DFT results

[r2SCAN] Ti2Os (space group I4/mmm): formation energy from the elements = -0.53 eV atom⁻¹
[optB86b-vdW] trigonal Al2As2MgS2Se2 (space group P-3m1): formation energy from the elements = -0.87 eV atom⁻¹
[r2SCAN] Sc2(CN2)3 (space group R32): computed direct gap Eg^dir = 3.21 eV
[r2SCAN] triclinic NaO8TbW2 (space group P1): ρ = 7.41 g/cm^3, decomposition energy (negative if stable) = 7 meV atom⁻¹
[PBE] tetragonal BaHfN2 (space group P4/nmm): smallest principal value of the conduction-band effective mass tensor = 0.207 m0, conduction-band density of states effective mass = 0.959 m0, energy separation to the next conduction band at the CBM = 0.25 eV, hole effective mass in the lightest direction = 0.572 m0, hole effective mass in the heaviest direction = 4.156 m0, m*_DOS,h = 3.475 m0
[derived from perturbation theory for the dielectric response (r2SCAN)] orthorhombic HfIN (space group Cmcm): in-plane birefringence Δn = 0.291
[r2SCAN+rVV10] orthorhombic BaN2Si (space group Cmce): conduction-band density of states effective mass = 2.40 m0, smallest principal value of the conduction-band effective mass tensor = 0.78 m0, heaviest principal electron mass = 1.13 m0, energy separation to the next conduction band at the CBM = 0.40 eV, m*_DOS,h = 1.24 m0, hole effective mass in the lightest direction = 0.67 m0
[r2SCAN] rhombohedral InTe (space group R-3m): smallest principal value of the conduction-band effective mass tensor = 0.15 m0, heaviest principal electron mass = 0.17 m0, conduction-band density of states effective mass = 0.16 m0, energy separation to the next conduction band at the CBM = 1.24 eV, smallest splitting between the lowest and next conduction bands near the conduction band minimum = 1.17 eV, hole effective mass in the lightest direction = 0.12 m0 [experimental value: InTe (tetragonal, I4/mcm): electron mass 0.09 m_e, hole mass 0.26 m_e]
[HSE06+D3] tetragonal ordered Mg0.5Cd0.5S (space group P-4m2): formation energy from the elements = -1.17 eV atom⁻¹
[r2SCAN] tetragonal Ba8HfO24Sn7 (space group I4/mmm): ρ = 7.31 g/cm^3, decomposition energy (negative if stable) = -1 meV atom⁻¹, crystal binding energy relative to isolated atoms = 5.46 eV atom⁻¹
[r2SCAN+rVV10] orthorhombic PtSSr (space group Pnma): formation energy from the elements = -1.35 eV atom⁻¹
[r2SCAN, static, by perturbation theory] monoclinic B3N5OSi2 (space group Cm): d_powder(ω = 0) = 4.15 pm/V, static-limit second-order nonlinear coefficient d for identical polarisations at the optimum orientation = 6.45 pm/V
[PBE] LiNbB4 (space group Immm): ρ = 4.42 g/cm^3, decomposition energy (negative if stable) = 32 meV atom⁻¹, crystal binding energy relative to isolated atoms = 6.04 eV atom⁻¹, DOS at the Fermi level = 0.20 per eV per atom
[r2SCAN] cubic AlF6K3 (space group Fm-3m): ρ = 2.75 g/cm^3, decomposition energy (negative if stable) = 18 meV atom⁻¹, crystal binding energy relative to isolated atoms = 4.56 eV atom⁻¹
[r2SCAN+rVV10] hexagonal IRe2Y2 (space group P6_3/mmc): formation energy from the elements = -0.54 eV atom⁻¹
[r2SCAN] orthorhombic BeO4Y2 (space group Pnma), temperature: 300: maximum directional lattice thermal conductivity at 300 K from the Boltzmann transport equation with r2SCAN = 4.74 W/mK, average LTC at 300 K excluding isotope scattering, from r2SCAN Boltzmann transport calculations = 3.64 W/mK, four-phonon scattering fraction for heat-carrying modes at 300 K from the Boltzmann transport equation with r2SCAN = 15 %, phonon mean free path at 50% cumulative lattice thermal conductivity at 300 K (BTE, r2SCAN) = 22.7 nm
[G₀W₀@r2SCAN] rhombohedral CdO3Sn (space group R3c), start: r²SCAN: smallest direct energy gap from single-shot GW with r²SCAN orbitals and eigenvalues = 2.70 eV, smallest vertical gap minus band gap by single-shot GW on r2SCAN orbitals = 0.00 eV [experimental value: CdO3Sn (Pnma): band gap 3.0 eV (powder)]
[r2SCAN] cubic FeSeZr (space group F-43m): low-frequency dielectric constant = 36.7
[r2SCAN+rVV10] orthorhombic Bi2La4S9 (space group Pnma): ρ = 5.67 g/cm^3, decomposition energy (negative if stable) = 13 meV atom⁻¹, crystal binding energy relative to isolated atoms = 5.15 eV atom⁻¹
[a calculation of effective masses (r2SCAN on HSE06's structure, without spin-orbit coupling)] SrTa2O6 (space group P4/mmm): hole effective mass in the lightest direction = 1.39 m0, hole effective mass in the heaviest direction = 2.39 m0, energy separation to the next band at the valence band maximum = 0.00 eV, smallest splitting between the lowest and next conduction bands near the conduction band minimum = 0.08 eV, minimum VB1–VB2 splitting over states near the VBM = 0.00 eV
[DD-r2SCANH with spin-orbit coupling] tetragonal BaBeF4 (space group I4_1/a): DD-r²SCANH Eg(min. direct) − Eg(fundamental) = 0.09 eV
[r2SCAN+rVV10] trigonal AlGe2Se (space group P-3m1): conduction-band effective mass = 0.38 m0
[HSE06] rhombohedral HLa2N3Sr2 (space group R-3m): computed direct gap Eg^dir = 1.61 eV, ρ = 5.41 g/cm^3, decomposition energy (negative if stable) = 6 meV atom⁻¹
[r2SCAN+rVV10] tetragonal Hg2Se4Sn (space group I-4): average energy of the polar LO modes = 15 meV, static dielectric constant ε0 in the Fröhlich polaron model = 17.2